IrAl2 (space group I4/mcm), on the lattice of IrCo2; DFT-PBE; calculated energy gap: 0.00 eV
Mo1 Te2, 2D slab, biaxially strained in plane by -0.5%; DFT-HSE06; calculated energy gap: 1.71 eV
ordered Hf0.5Ti0.5SiO4 (space group No. 119); MS2; calculated energy gap: 2.98 eV
Cu1 Fe5 Se6 (space group No. 148); DFT-PBEsol; calculated energy gap: 0.00 eV
Al8 Co4 Hf1 (space group No. 139), +3% biaxial strain parallel to (110); DFT-PBEsol; calculated energy gap: 0.00 eV
N4 Nb1 Ta2 Ti1 (space group No. 10), at the lattice parameters of ZrTa2NbN4; r²SCAN+rVV10; calculated energy gap: 0.00 eV
Al1 Ga1 O3 (space group No. 160); DFT-PBE; calculated energy gap: 2.70 eV; vs experiment: Al1 Ga1 O3 (alloy, R-3c): band gap 6.45 eV (film, XPS energy-loss onset)
S2 Sn1 Zn1 (space group No. 187), under an applied pressure of 1.5 GPa; GLLB-SC; calculated energy gap: 0.56 eV